DFT results

Crystal  Space group  System  Method  Remark  Result  observed
In₃P₂Sb  Imm2, no. 44  -  r2SCAN  -  heat of formation -0.3 eV/atom  -
fcc Pd  -  uniaxial strain ∥ [110]: +3.6%  AM05  -  volume per atom 15 Å3/atom  unstrained Pd (Fm-3m): volume 14.75 Å³/atom (diffraction)
WZnAl2  I-4m2  at 5 GPa  PBEsol  -  volume per atom 14 Å3/atom  -
BiAgCd  P6₃mc, no. 186  -  HSE06  -  heat of formation 0.1 eV/atom  -
Al₄Co₄TiTa  Cmmm, no. 65  -  r2SCAN  -  average nearest-neighbor distance around Ta (CN = 12) 2.841 Å  -
SrSnS2  R-3m  -  PET-OMat-S (machine-learned potential)  -  elastic stiffness c44 39.68 GPa; VRH Poisson's ratio 0.260; polycrystalline P-wave velocity 4.608 km/s; v_t (polycrystal) 2.624 km/s; Debye temperature Θ_D from the average sound velocity 289.9 K  -
ZnMgO₂  P3̄m1, no. 164  -  PBEsol  without LO-TO splitting  maximum zone-center phonon frequency (no LO-TO splitting) 645 cm-1  -
WTaSiC₃  P3m1, no. 156  -  LAK  -  density of electronic states g(E) within roughly 0.2 eV on either side of the Fermi level 0.332 states/eV per atom  -
GaNb₅  P2/m, no. 10  -  HSE06  -  volume per atom 17 Å3/atom  -
CuAgBa₂  R3m, no. 160  -  r2SCAN  -  heat of formation -0.1 eV/atom  -
LaYC4  Cmmm  -  vdW-DF2  -  density of electronic states g(E) within roughly 0.4 eV on either side of the Fermi level 0.321 states/eV per atom  -
Ag₃TaTi₄  P4/mmm, no. 123  -  PBEsol  -  lowest ω_opt(Γ) (< 0 if imaginary) 51.35 cm-1  -
NiPdP  P6̄2m, no. 189  -  PBEsol  -  lowest ω_opt(Γ) (< 0 if imaginary) 94.04 cm-1  -
FeTi₂  Cmcm, no. 63  -  r2SCAN  -  heat of formation -0.1 eV/atom  -
CuAu₂FrSe₂  C2/m, no. 12  uniaxial strain ∥ [010]: +2%  optB88-vdW  -  calculated minimum direct band gap 1.524 eV  -
HfFeIrTl  F-43m  -  PBEsol  -  heat of formation -0.1 eV/atom  -
MoZrCN  P31m, no. 157  -  HSE06  -  calculated E_gap 0.0 eV  -
ZrMoZn4  F-43m  -  LDA  -  density of electronic states g(E) within roughly 0.2 eV on either side of the Fermi level 0.471 states/eV per atom  -
IrTi  Cmmm, no. 65  +1.5% equibiaxial strain in (001), other strain components zero  HSE06  -  lowest ω_opt(Γ) (< 0 if imaginary) 102.6 cm-1  -
BaSrMgAs2  Cmc21  at 1.5 GPa  r2SCAN  -  volume per atom 30 Å3/atom  -
Zn₆S₃Se₂Te  P31m, no. 157  -  PET-OMat-S (machine-learned potential)  -  shear modulus (VRH average) 26.83 GPa; E_Hill 69.68 GPa; elastic stiffness c11 95.32 GPa; elastic stiffness c12 43.26 GPa; elastic stiffness c13 31.91 GPa; elastic stiffness c33 114.8 GPa  -
Mg₂CaK₂Te₄  C2/m, no. 12  -  r2SCAN  without LO-TO splitting  maximum zone-center phonon frequency (no LO-TO splitting) 300 cm-1  -
InGa4P3As2  I-4m2  -  LDA  -  volume per atom 22 Å3/atom  -
δ-SnAu  -  uniaxial strain ∥ [112̄0]: -0.5%  r2SCAN  doubtful: the k-mesh, or the interpolation on it, may be too coarse  electron-phonon resistivity at 300 K 12 μΩ cm  unstrained SnAu (P63/mmc): resistivity 8 μΩ cm (298 K)
Pb₃MgS₄  C2/m, no. 12  -  DD-r2SCANH  -  calculated E_gap 1.3 eV  -
zinc-blende BeS  F4̄3m, no. 216  uniaxial strain ∥ [001]: -2%  PBEsol  -  volume per atom 14 Å3/atom  -
Y6In2GaP3  C2/m  -  N12  -  volume per atom 24 Å3/atom  -
IrCrZr₂  Cmmm, no. 65  -  PBEsol  doubtful: it relaxed to a cell whose proportions differ from the given one's by over 8%  volume per atom 17 Å3/atom  -
alpha-PbO2-type MgF₂  -  -  r2SCAN  -  ΔE relative to the rutile structure 7.55 meV atom⁻¹  -
ZnCuTiGe  Pmmm, no. 47  -  PBEsol  -  volume per atom 14 Å3/atom  -
Al₄InP₅  I4̄, no. 82  -  PET-OMAD-S (machine-learned potential)  -  heat of formation -0.5 eV/atom  -
Zn₂GeSiP₄  I4̄, no. 82  -  PBE0  -  calculated minimum direct band gap 2.745 eV  -